{"formula": "rock-salt cadmium telluride", "case": "ε_biax = +1.5% in the (111) plane", "experiment": "unstrained CdTe (F-43m): volume 34.01 Å³/atom (diffraction)", "xc": "LAK", "volume [Å³ per atom]": 30.8}
{"formula": "rhombohedral Co3Ru2Si10", "sg": "R-3m", "xc": "GGA-PBEsol", "volume [Å³ per atom]": 13.4}
{"formula": "monoclinic NaScS2O8", "sg": "C2/m", "xc": "MACE-MPA-0 (machine-learned potential)", "volume [Å³ per atom]": 14.0}
{"formula": "orthorhombic AlPd5", "sg": "Cmmm", "xc": "GGA-PBEsol", "volume [Å³ per atom]": 14.3}
{"formula": "hexagonal CuAu3", "sg": "P63/mmc", "experiment": "CuAu3 (Pm-3m): volume 15.58 Å³/atom (diffraction)", "xc": "r²SCAN", "volume [Å³ per atom]": 16.1}
{"formula": "TiZrTaSe6", "sg": "P3m1", "xc": "DFT-LDA", "volume [Å³ per atom]": 21.0}
{"formula": "monoclinic SnGeSi4N8", "sg": "Pm", "case": "[100] axis strained uniaxially by -0.5%", "xc": "r²SCAN", "volume [Å³ per atom]": 11.6}
{"formula": "trigonal Lu4AgLi3Te8", "sg": "P-3m1", "xc": "optPBE-vdW", "volume [Å³ per atom]": 28.2}
{"formula": "orthorhombic CBrN", "sg": "Pmmn", "xc": "r2SCAN+D3(BJ)-ATM", "volume [Å³ per atom]": 22.0}
{"formula": "Zn3SiSe2F6", "sg": "P-3m1", "xc": "r2SCAN+D3(BJ)", "volume [Å³ per atom]": 16.2}
{"formula": "monoclinic SnBePSb", "sg": "Cc", "xc": "r²SCAN", "volume [Å³ per atom]": 23.7}
{"formula": "tetragonal Ba5Sb2OS", "sg": "P4/mmm", "xc": "GGA-PBEsol", "volume [Å³ per atom]": 35.2}
{"formula": "tetragonal NbHfN", "sg": "P4/nmm", "xc": "r²SCAN", "volume [Å³ per atom]": 14.1}
{"formula": "Ti4CrMoNi2", "sg": "P4/mmm", "xc": "SevenNet-l3i5 (machine-learned potential)", "volume [Å³ per atom]": 14.2}
{"formula": "orthorhombic NiPtCoFe", "sg": "Pmmm", "case": "[010] axis strained uniaxially by +1%", "xc": "EAM (force field)", "volume [Å³ per atom]": 11.7}
{"formula": "monoclinic Mo3Se2S2", "sg": "C2/m", "xc": "GGA-PBEsol", "volume [Å³ per atom]": 17.0}
{"formula": "monoclinic C2H10N2OSe3W", "sg": "P21/c", "xc": "HSE06+D3", "volume [Å³ per atom]": 12.5}
{"formula": "ZrPt3S4Se4", "sg": "P3m1", "case": "at 1 GPa", "xc": "rev-vdW-DF2", "volume [Å³ per atom]": 20.2}
{"formula": "tetragonal RhCo2Fe", "sg": "I-4m2", "xc": "HSE", "remark": "doubtful: it relaxed to a cell whose proportions differ from the given one's by over 8%", "volume [Å³ per atom]": 12.7}
{"formula": "monoclinic Al3BNP3", "sg": "Cm", "case": "ε_biax = -1% in the (010) plane", "xc": "GGA-PBEsol", "volume [Å³ per atom]": 15.3}
{"formula": "Ni7Pd2", "sg": "P-31m", "xc": "EAM (force field)", "volume [Å³ per atom]": 11.9}
{"formula": "monoclinic C22H14N2", "sg": "P21/c", "experiment": "volume 9.59 Å³/atom (293 K, diffraction)", "xc": "r2SCAN+rVV10", "volume [Å³ per atom]": 9.0}
{"formula": "orthorhombic BiAu", "sg": "Pmma", "xc": "rev-vdW-DF2", "volume [Å³ per atom]": 24.9}
{"formula": "tetragonal Ga2Ni4FeMn", "sg": "P4/mmm", "xc": "HSE", "remark": "doubtful: it relaxed to a cell whose proportions differ from the given one's by over 8%", "volume [Å³ per atom]": 12.2}